Hf3S2Se2Te2 (P3m1) | HSE12 (remark: doubtful) | calculated min. direct gap: 1.028 eV
CaS2C2O6F6 (R-3), +2.4% biaxial strain in the (0001) plane, other dimensions held | HSE06+D3(BJ) | calculated min. direct gap: 8.603 eV
C7H4BrNO (P21), at 2 GPa | evGW0@r2SCAN | calculated min. direct gap: 5.139 eV
Mg3Zn2S2Te3 (Imm2) | PBE0 | calculated min. direct gap: 3.087 eV
lead cadmium tin sulfide (Pb2Cd2SnS5) (I4mm) | r2SCAN | calculated min. direct gap: 0.829 eV
Mg3SnSi2O8 (C2/m), ε_biax = +2% in the (100) plane | DD-RSH-CAM | calculated min. direct gap: 4.812 eV
Ta2O5 (tantalum pentoxide) (Pmmn), +1% uniaxial deformation along [100], cell otherwise fixed | HSE06 | calculated min. direct gap: 4.079 eV; vs observed: unstrained Ta2O5 (Amm2): band gap 4.0 eV (powder, diffuse reflectance)
SrS3 (strontium trisulfide) (Aea2), ε_biax = -1.2% in the (001) plane | HSE06 | calculated min. direct gap: 2.218 eV | hole conductivity effective mass (directional harmonic mean): 0.767 m0 | E_strain: 1.205 meV/atom | ⟨σ∥⟩ (tension positive): -0.564 GPa
CsSrCO3F (P-6m2), (11-20) biaxial strain, ε∥ = -3%, ε⊥ = 0 | DD-PBE0 | calculated min. direct gap: 8.267 eV
SrZrN2 (I-42d) | LDA | calculated min. direct gap: 2.274 eV
Be2Br3I (Cm), on the lattice of Be2Cl3I | rev-vdW-DF2 | calculated min. direct gap: 4.416 eV
C18H12F4 (P-1), +2% uniaxial deformation along [010], cell otherwise fixed | HSE06+D3 | calculated min. direct gap: 2.342 eV | E_strain: -0.100 meV/atom | uniaxial tensile stress (negative in compression): 0.408 GPa
B2Br3I3 (Pm), at p = 6 GPa | HSE06+D3 | calculated min. direct gap: 3.279 eV
SrAsH (R3m), ε_biax = +1.5% in the (0001) plane | HSE06 | calculated min. direct gap: 2.382 eV | hole conductivity effective mass (directional harmonic mean): 0.274 m0 | median optical transition energy: 5.286 eV | E_strain: 2.154 meV/atom | ⟨σ∥⟩ (tension positive): 1.064 GPa
HfZrO4 (HZO) (I41/a), ε_biax = -1% in the (001) plane | r2SCAN | calculated min. direct gap: 4.956 eV
Zn2Pb2GeO8 (C2/m) | mBJ | calculated min. direct gap: 1.884 eV
cesium gold hafnium selenide (Cs2Au2HfSe4) (C222), using the Cs2Ag2HfSe4 cell parameters | PBEsol | calculated min. direct gap: 1.173 eV
KNbO3 (Amm2), +3% shear strain between [001] and [100] | r2SCAN-L (remark: doubtful: the cells may differ in a second way, such as a distortion that only some of them made, so their differences needn't come from the stated change) | calculated min. direct gap: 3.067 eV
C18H10Cl2O2S2 (P-1), at p = 3 GPa | rVV10 | calculated min. direct gap: 1.120 eV; vs observed: C18H10Cl2O2S2 (P-1) at ambient pressure: optical gap 2.08 eV (295 K, optical spectroscopy)
strontium gold oxide (SrAuO2) (C2/m), uniaxial [010] strain of -0.5% | HSE06 | calculated min. direct gap: 3.071 eV | E_strain: 0.227 meV/atom | uniaxial tensile stress (negative in compression): -0.752 GPa
cesium rubidium mercury arsenide (CsRbHg4As2) (Pmm2) | PBEsol0 (remark: doubtful) | calculated min. direct gap: 0.419 eV
COSe (R3m), at p = 2 GPa | TASK | calculated min. direct gap: 4.879 eV
SnPbGe4Si10 (Amm2), +1.5% biaxial strain in the (010) plane | PBEsol | calculated min. direct gap: 0.194 eV
ytterbium indium oxide (YbIn2O4) (C2/m), under +1.5% shear between [0001] and [1-100] | HSE06 (remark: 4f levels left out) | calculated min. direct gap: 1.937 eV